First-principles data

Co3Ag2Sn (C2/m) / PET-OMat-S (machine-learned potential) / formation energy from the elements: 0.3 eV atom⁻¹
RbKCs2SeS (I212121, #24) / AM05 (remark: doubtful: it includes the strain energy of another functional's geometry) / formation energy from the elements: -1.0 eV atom⁻¹
dititanium nitride (Ti2N) (R-3m, #166) / TPSS / formation energy from the elements: -1.3 eV atom⁻¹; vs expt.: Ti2N (P42/mnm): formation enthalpy = -397.4 kJ/mol, or -1.373 eV/atom (handbook value quoted as experimental)
AlBaSr2 (P4mm, #99) / RPA@r2SCAN (remark: doubtful: it includes the strain energy of another functional's geometry) / formation energy from the elements: -0.1 eV atom⁻¹